Computed values

Q: What does VASP (PBEsol) give for GaSb (dopant: Be, doping density: 10^20.54/cm³, growth: 700 °C at anion share 1)?
A: The decimal logarithm of the hole number density per cubic centimetre is 20.54.

Task: estimate the DFT code (PBEsol) result for 20 nm of Si with 4×10²⁰ cm⁻³ P on 1×10¹⁸ cm⁻³ In, after 0.06 s at 1200 °C.
Answer: extent of dopant drive-in 17.6 nm, resistance per square 200 Ω/sq, junction abruptness 1.93 nm/decade and activated dopant concentration at the surface 32.5 10¹⁹ cm⁻³

Task: estimate the DFT code (PBEsol) result for Si: the Si(001) surface with 1 Cl, 1 P and 4 H added, structure d32396.
Answer: ΔE vs. initial structure -1.13 eV

Task: estimate the r²SCAN+rVV10 result for B2 ClRb.
Answer: formation energy -2.3 eV per atom
In experiments on ClRb (B1, Fm-3m), the formation enthalpy is -435.4 kJ/mol (298.15 K).

Task: estimate the DFT-PBE result for PtV$_{9}$ (P4/mmm, tetragonal).
Answer: formation energy -0.1 eV per atom

Task: estimate the DFT-r2SCAN result for B$_{12}$Mg$_{3}$V$_{5}$ (P$\bar{6}$m2, hexagonal).
Answer: magnetization M 0.0 μB/atom

Task: estimate the DFT-r2SCAN result for the (010) face of AuLaSc (Pnma, orthorhombic).
Answer: work function 3.1 eV

Q: What does r²SCAN+rVV10 give for the (101) face of H$_{2}$O$_{2}$Ra (C2, monoclinic)?
A: The valence band maximum below the vacuum level is 4.8 eV.

Task: estimate the DFT-r2SCAN result for Cs2Li3TlO4 (Ibam).
Answer: volume per atom 16 Å3/atom

Q: What does DFT-r2SCAN give for alpha-OSn?
A: The volume per atom is 18 Å3/atom.
In experiments on OSn (P4/nmm), the volume is 18.13 Å³/atom (296 K, diffraction).

Task: estimate the r²SCAN+rVV10 result for marcasite-type RuSb$_{2}$ (Pnnm, orthorhombic).
Answer: theoretical density 8.97 g/cm3, energy above the lowest-energy combination of other phases -153 meV per atom and cohesive energy per atom 4.39 eV per atom
As measured, it has a density of 9.063 g/cm³ (loellingite, 298 K).

Q: What does DFT-r2SCAN give for RbBa3(N3)Te3 (P2/m)?
A: The volume per atom is 34 Å3/atom.

Q: What does DFT-r2SCAN give for NaLiPtSn (F-43m)?
A: The theoretical density is 8.12 g/cm3, the energy above the lowest-energy combination of other phases is 87 meV per atom, the cohesive energy per atom is 3.37 eV per atom and the density of states at the Fermi level is 0.37 per eV per atom.

Task: estimate the DFT-HSE06 result for ordered Ga$_{0.5}$Al$_{0.5}$As$_{0.5}$P$_{0.5}$ (P3m1, trigonal).
Answer: calculated smallest direct gap 1.95 eV

Q: What does DFT-r2SCAN give for Ge$_{6}$Ni$_{31}$Si$_{6}$ (P3, trigonal)?
A: The volume per atom is 11 Å3/atom.

Task: estimate the DFT-PBEsol result for GeTi$_{3}$ (I$\bar{4}$, tetragonal).
Answer: volume per atom 16 Å3/atom

Q: What does RPBE harmonic vibrations give for Pd(111) at 180 °C with a lattice strain of +2%?
A: The ν$_{M}$–CO (atop) is 448 1/cm and the C–O stretching wavenumber of CO adsorbed at a top site is 2053 1/cm.

Task: estimate the DD-r²SCANH with spin-orbit coupling result for CuBeGaCl6 (Cc).
Answer: lowest direct band-to-band transition energy minus band gap in DD-r2SCANH 0.00 eV

Q: What does DFT-r2SCAN give for CdO$_{4}$Sb$_{2}$ (C2/m, monoclinic)?
A: The volume per atom is 17 Å3/atom.

Task: estimate the DFT-r2SCAN result for Co$_{2}$In$_{4}$Sm$_{3}$ (P$\bar{6}$, hexagonal).
Answer: formation energy -0.4 eV per atom

Q: What does DFT-HSE06 give for O$_{7}$P$_{2}$Pb (R$\bar{3}$, rhombohedral)?
A: The calculated smallest direct gap is 4.46 eV.

Q: What does r²SCAN with spin-orbit coupling give for LiO$_{8}$Sb$_{3}$ (Cmmm, orthorhombic)?
A: The r2SCAN spin splitting at the valence band maximum is 0.000 meV, the Rashba spin-orbit coupling strength at the top of the valence band in r2SCAN is 0.00 eV Å, the r²SCAN spin-splitting energy ΔE at the CBM is 0.000 meV, the r²SCAN conduction-band-edge Rashba constant is 0.00 eV Å and the valley splitting energy at the top of the valence band with the r2SCAN meta-GGA is 0.000 meV.

Q: What does VASP (PBEsol) give for aluminum-doped 4H-SiC with a doping concentration of 10^18.9 cm⁻³, grown at 1800 °C, an anion share of 1 and a hydrogen pressure of 10^−1 bar (remark: hydrogen from H2 or its compound with the anion, whichever gives it the lower chemical potential)?
A: The decimal logarithm of the hole number density per cubic centimetre is 18.16, the log10 of the compensating charge density in cm⁻³ is 13.77, the log₁₀ solid solubility (cm⁻³) is 20.32 and the chemical-potential supersaturation is -1.02 eV.

Q: What does DFT-r2SCAN give for HfNiP (Pnma, orthorhombic)?
A: The formation energy is -1.1 eV per atom.